A sheet of InSe (two layers, turned 180°, Se over a hollow) was studied in HSE06, where its computed band gap equals 1.74 eV.
Within LDA, Cd3 Hg1 S2 Te2 in P3m1 is found to have a formation energy per atom of -0.40 eV/atom.
half-Heusler DyPtBi was studied in GGA-PBE (remark: doubtful), where its electronic density of states near the Fermi level (within about 0.4 eV) equals 1.842 states/eV per atom and its near-E_F spin polarization equals -84.20 %.
Within LDA, S2 Se1 Sn1 Te1 Zr1 in P3m1 (1:1 superlattice) is found to have an electronic density of states near the Fermi level (within about 0.4 eV) of 0.166 states/eV per atom.
BAlSb2 in P3m1 was studied in LDA, where its electronic density of states near the Fermi level (within about 0.4 eV) equals 0.103 states/eV per atom.
Al2 Ba1 Ga2 in I4/mmm (1:1 superlattice) was studied in WC, where its electronic density of states near the Fermi level (within about 0.4 eV) equals 0.300 states/eV per atom.
As1 I2 S2 Sb1 in Pmc2₁ (4:4 superlattice) was studied in LDA (remark: doubtful), where its directional harmonic mean hole mass ⟨1/m_h*⟩⁻¹ equals 1.034 m₀.
As measured, In (I4/mmm) has a volume of 26.14 Å³/atom (diffraction). In in P6₃/mmc was studied in GGA-PBEsol, where its volume equals 25.1 Å³/atom.
Within r2SCAN+D4, a sheet of Ga1 In1 Te2 (remark: doubtful) is found to have an electron affinity (EA) of 3.77 eV.
Within GGA-PBEsol, Hf1 N4 Ti1 Zr2 in P6̄m2 (1:1 superlattice) is found to have a volume of 11.1 Å³/atom.
Measurements on Ca (Fm-3m) find a = 5.56 Å (fcc, X-ray diffraction) and a density of 1.53 g/cm³ (fcc, 291 K, X-ray). alpha-Ca was studied in GGA-PBEsol, where its unit-cell edge length a equals 5.455 Å, its calculated density equals 1.640 g cm⁻³, its average nearest-neighbor distance ⟨d_NN⟩ equals 3.857 Å and its mean interatomic distance between calcium and its 12 nearest neighbouring atoms equals 3.857 Å.
A sheet of Bi2 S3 (parallel bilayer, S-on-Bi stacking) was studied in HSE06@PBE, where its computed band gap equals 1.36 eV.
A sheet of CdI2 (two layers, parallel, I over Cd) was studied in GGA-PBEsol, where its computed minimum direct band gap equals 2.339 eV.
A sheet of Mo1 Te2 (bilayer, one layer rotated by 180°, Te at the hollow site) was studied in GGA-PBEsol, where its computed band gap equals 1.09 eV.
W6ReMo in P2/m (1 + 1 superlattice) was studied in PW91, where its computed band gap equals 0.00 eV.
Within r²SCAN, MnRuO3 in R3c (remark: doubtful) is found to have an electronic density of states near the Fermi level (within about 0.4 eV) of 0.401 states/eV per atom, a near-E_F spin polarization of 95.44 % and a largest on-site spin moment of 3.358 μB.
Within rev-vdW-DF2, a sheet of Ge1 S4 Sb2 is found to have a formation energy per atom of -0.29 eV/atom.
Within HSE06@PBE, Al1 As1 Ga1 P1 in P4̄m2 (2:2 superlattice) is found to have a computed band gap of 2.08 eV.
A sheet of Se2 W1 (180°-twisted bilayer, Se-on-Se stacking) was studied in rev-vdW-DF2, where its unit-cell edge length a equals 3.300 Å, its average nearest-neighbor distance ⟨d_NN⟩ equals 2.544 Å, its out-of-plane distance between the outermost atoms equals 10.51 Å and its vertical separation of the two layer centers equals 7.141 Å.
Within GGA-PBEsol, TiVCN in P4/mmm is found to have an electronic density of states near the Fermi level (within about 0.4 eV) of 0.523 states/eV per atom.
Within r²SCAN, Ag1 Cu1 In1 Ni1 in P4/mmm (2:2 superlattice) is found to have a formation energy per atom of 0.04 eV/atom.
Within vdW-DF2, Mo1 S1 Se1 Te2 W1 in P3m1 (2:2 superlattice) is found to have a computed band gap of 0.39 eV.
A sheet of Ge2 S5 Sb1 Sc1 (two monolayers in the same orientation, sulfur above sulfur) was studied in GGA-PBEsol (remark: doubtful), where its workfunction equals 6.42 eV.
A sheet of Cd1 Cl2 (180°-twisted bilayer, Cl-on-Cl stacking) was studied in LDA, where its electron affinity (EA) equals 4.62 eV.